Calculated properties

1. Ca2PdAl3 in R-3m, gallium replacing aluminum (Ga_{Al}), sublattice concentration 1/12: r²SCAN energy of substitution -0.18 eV
2. Ti2NbC in C2/m, (110) surface, 10.3 Å film: r²SCAN calculated energy gap 0.00 eV
3. NbMo2Si6 in C222: GAM density of states N(E) averaged over approximately EF ± 0.4 eV 0.277 states/eV per atom
4. chalcopyrite CdGeP2 in I-42d, Ti substituting for Cd, 1 in 8: DD-PBE0 calculated widest DOS gap near the Fermi level EF 0.840 eV, calculated HOMO-LUMO energy gap ΔEHL 0.840 eV, total spin moment per cell 2 Bohr magnetons, maximum local spin moment 1.291 Bohr magnetons; vs experimental value: undoped CdGeP2 (I-42d): band gap 1.7 eV (single crystal, absorption edge and electroreflectance)